Calculated properties

Calculations on orthorhombic BaPd2Sn5 (Immm) with r²SCAN yield a volume per atom of 26 Å³ per atom.
With r²SCAN, we obtain for orthorhombic Na3VOS3 (Pnma) a volume per atom of 21 Å³ per atom. As measured, it has a volume of 21.05 Å³/atom (diffraction).
With r²SCAN, we obtain for NbPd2Au (Pmmn) a volume per atom of 16 Å³ per atom.
Calculations on Pt5AlGe (P4/mmm) with r²SCAN yield a volume per atom of 16 Å³ per atom.
With r²SCAN, we obtain for cubic ScNiZnIn (F-43m) a volume per atom of 16 Å³ per atom.
Calculations on tetragonal LaAg2In2 (I4/mmm) with r²SCAN yield a volume per atom of 25 Å³ per atom.
Calculations on Ti5In (Cmmm) with r²SCAN yield a volume per atom of 18 Å³ per atom.
With r2SCAN+rVV10, we obtain for NaPdNpSe3 (P21/m) a volume per atom of 25 Å³ per atom.
With r²SCAN, we obtain for monoclinic Zr4In5Al2 (P2/m) a volume per atom of 21 Å³ per atom.
With r2SCAN+U, we obtain for rhombohedral MnIO2 (R-3m) a volume per atom of 15 Å³ per atom.
Calculations on monoclinic Hf4Cu2In5 (P2/m) with r²SCAN yield a volume per atom of 20 Å³ per atom.
With r²SCAN, we obtain for rhombohedral PdPt2Bi2 (R-3m) a volume per atom of 21 Å³ per atom.